SnZrBa2O6 (space group Fm-3m, No. 225), uniaxial [111] strain of +1.5% by RPBE -> theoretical lowest direct bandgap 3.723 eV; vs experiment: unstrained BaZr0.5Sn0.5O3 (alloy, Pm-3m): band gap 4.2 eV (UV-vis diffuse reflectance at room temperature)
SrBrI (space group P3m1, No. 156) by PBE0@PBE -> theoretical lowest direct bandgap 5.819 eV; vs experiment: SrBrI (Pnma): optical gap 5.7 eV (78 K)
WSSe, two-dimensional (2D) nanosheet by optB88-vdW -> theoretical lowest direct bandgap 1.687 eV
ZnNaHBr2 (space group Pmmm, No. 47), at 5 GPa by DFT (PBEsol) -> theoretical lowest direct bandgap 2.267 eV
Al2AsSb (space group R3m, No. 160), -1% isotropic strain within the (11-20) plane by PBE0 -> theoretical lowest direct bandgap 1.705 eV
TiSiC2 (space group P3m1, No. 156), +3% (0001) biaxial strain, out-of-plane dimension fixed by DFT (PBEsol) -> theoretical lowest direct bandgap 1.348 eV
PtNa2O3 (space group Fddd, No. 70), -3% isotropic strain within the (001) plane by HSE06@PBE -> theoretical lowest direct bandgap 3.325 eV
TiSi2-type Al2Ru, uniaxial [100] strain of +2% by GW (G0W0 from PBE) -> theoretical lowest direct bandgap 1.659 eV
Mo2S3Se (space group Pmn2_1, No. 31), -3% isotropic strain within the (010) plane by GFN1-xTB (tight binding) (remark: doubtful: it relaxed to a cell whose proportions differ from the given one's by over 8%) -> theoretical lowest direct bandgap 1.234 eV
HfZrO4 (HZO) (space group P-4m2, No. 115), +0.5% isotropic strain within the (001) plane by PBE0@PBE -> theoretical lowest direct bandgap 7.048 eV
HgCdSSe (space group P3m1, No. 156), +2% (0001) biaxial strain, out-of-plane dimension fixed by PBE0 -> theoretical lowest direct bandgap 1.176 eV
W4Se3Te5 (space group P3m1, No. 156) by rSCAN -> theoretical lowest direct bandgap 0.918 eV
NbSe2Br2 (space group C2/m, No. 12) by GW (G0W0 from PBE) -> theoretical lowest direct bandgap 1.529 eV
cubic lead hafnate (space group Pm-3m, No. 221), at 3 GPa by PBE0@PBE -> theoretical lowest direct bandgap 4.206 eV; vs experiment: PbHfO3 (perovskite, Pbam) at ambient pressure: band gap 3.4 eV (optical measurement)
Sc2PbS4 (space group Pnma), +3% uniaxial strain along [001], other dimensions held by mBJ -> theoretical lowest direct bandgap 2.425 eV
S (sulfur) (space group P3_121, No. 152) by PBEsol0 -> theoretical lowest direct bandgap 3.834 eV
HgLi6O4 (space group P4_2/nmc, No. 137) by HSE06 hybrid DFT -> theoretical lowest direct bandgap 3.286 eV
Pt2Ti2GeSi (space group R3m, No. 160), -1% isotropic strain within the (11-20) plane by DFT (PBEsol) -> theoretical lowest direct bandgap 1.159 eV
InBP2 (space group P-4m2, No. 115) by DFT (PBE) (remark: doubtful: the gap is so narrow that the bands may be crossed or inverted) -> theoretical lowest direct bandgap 0.486 eV
TiSiO4 (titanium orthosilicate) (space group Cmmm, No. 65) by HSE06 hybrid DFT -> theoretical lowest direct bandgap 2.557 eV
SiO2 (space group Pna21), -2.25% uniaxial strain along [001], other dimensions held by DFT (PBE) -> theoretical lowest direct bandgap 5.752 eV; vs experiment: unstrained SiO2 (P42/mnm): optical gap 8.75 eV (single crystal, 290 K, optical absorption threshold)
SnTiS4 (space group P-3m1, No. 164) by DFT-LDA (remark: doubtful: the gap is so narrow that the bands may be crossed or inverted) -> theoretical lowest direct bandgap 0.390 eV
SnMg2GeO6 (space group R3, No. 146), +2.25% shear, axes [1-100] and [0001] by HSE06@PBE -> theoretical lowest direct bandgap 5.263 eV
rock-salt CaS (space group Fm-3m), -1% uniaxial strain along [001] by DFT (PBEsol) -> theoretical lowest direct bandgap 3.048 eV; vs experiment: unstrained CaS (NaCl structure, Fm-3m): smallest direct gap 5.34 eV (2 K, at X)